First-principles data

Formula  Space group  Theory  Result  measured
V<sub>25</sub>O<sub>32</sub>  C2  DFT (r2SCAN)  magnetic moment 0.00 μB per atom  -
Y<sub>4</sub>Co<sub>3</sub>Cu  Pmm2  DFT (r2SCAN)  theoretical density 5.87 g/cc; formation energy with respect to competing phases 54 meV atom⁻¹; cohesion energy 4.41 eV atom⁻¹; electronic DOS g(E<sub>F</sub>) 0.56 per eV per atom  -
double perovskite Sr<sub>2</sub>AlSbO<sub>6</sub>  -  hybrid DFT (HSE06)  theoretical band gap E<sub>g</sub> 4.13 eV  -
MnFeGe2  P21  DFT (r2SCAN)  heat of formation 0.02 eV atom⁻¹  -
NaH  Fm-3m  hybrid DFT (HSE06)  theoretical direct band gap 5.81 eV  -
ScTi4N5  Immm  the RPA on the bulk modulus (on r2SCAN's orbitals)  B<sub>RPA</sub> 266 GPa  -
Sr2ScSbO6  P21/c  DFT (r2SCAN)  heat of formation -2.96 eV atom⁻¹  -
SrLaPt<sub>8</sub>B<sub>2</sub>  P6/mmm  DFT (r2SCAN)  heat of formation -0.83 eV atom⁻¹  -
Fe<sub>3</sub>GaAl<sub>2</sub>(110) surface  Pmmm  DFT (r2SCAN)  vacuum work function 4.48 eV  -
InVO<sub>4</sub>-V  -  DFT (r2SCAN)  theoretical density 5.79 g/cc; formation energy with respect to competing phases 57 meV atom⁻¹; cohesion energy 5.30 eV atom⁻¹  InVO4 (phase not stated): density 4.61 g/cm³ (crystalline phase)
WFe<sub>2</sub> Laves phase  -  r2SCAN+DMFT at 600 K with a fixed double counting  magnetic-ion PDOS normalized to the total DOS at the poorer DMFT gap edge (0 when the gap is absent or determined by a wide band) 0.00 %; average long-lived magnetic moment of the Fe atoms from DMFT 0.64 μB  -
Ti5ON4  Immm  DFT (r2SCAN)  compression modulus 280 GPa  -
rock-salt LaN  Fm-3m  DFT (r2SCAN)  volume per atom 18.7 Å^3/atom  volume 18.62 Å³/atom (diffraction)
PbO  P4/nmm  AFQMC on cohesion (with the RPA's size correction)  AFQMC atomization energy per atom 4.29 eV atom⁻¹; relative correlation contribution to the cohesive energy 55 %  cohesive energy 3.4214 eV per atom (red, 0 K)
AlB2BiO6  C2, #5  DFT (r2SCAN)  theoretical band gap E<sub>g</sub> 4.64 eV  -
ordered Sr<sub>0.25</sub>Ca<sub>0.75</sub>O  Cmmm  r2SCANh  magnetic moment 0.00 μB per atom  -
LiFeSiO4  Pc  r2SCAN+U  shear modulus G 30 GPa; Young's modulus (Y) 78 GPa  -
Zr3TaSi2  Fmm2  DFT (r2SCAN)  magnetic moment 0.00 μB per atom  -
B2Hf2Zn  Cmmm, #65  DFT (r2SCAN)  B-p PDOS at E<sub>F</sub> 0.0313 per eV per atom of any kind  -
NiVO<sub>4</sub>  C2/m  hybrid DFT (HSE06)  site magnetic moment (max.) 0.90 μB; magnetisation μ<sub>0M</sub> 0.18 T; magnetic energy difference ΔE = E<sub>other</sub> − E<sub>FM</sub> (lowest-energy other order) -0.6 meV per magnetic atom  -
LiNi<sub>3</sub>O<sub>4</sub>  C2/m  spin-polarised G0W0@HSE06  separation between the conduction band edge and the lowest unoccupied d level in G₀W₀ starting from HSE06 0.00 eV  -
ScZr<sub>9</sub>Al<sub>2</sub>  P4/mmm  DFT (r2SCAN)  H<sub>2</sub> uptake by weight in the first reaction step 0.14 %  -
Sr<sub>3</sub>(BO<sub>3</sub>)<sub>2</sub>  R-3c  diffusion Monte Carlo on cohesion (with LDA's fixed nodes, against r2SCAN)  cohesive energy correction ΔE<sub>coh</sub> from diffusion quantum Monte Carlo -0.10 eV atom⁻¹  -
FeIr8  I4/mmm  DFT (r2SCAN)  volume per atom 14.0 Å^3/atom  -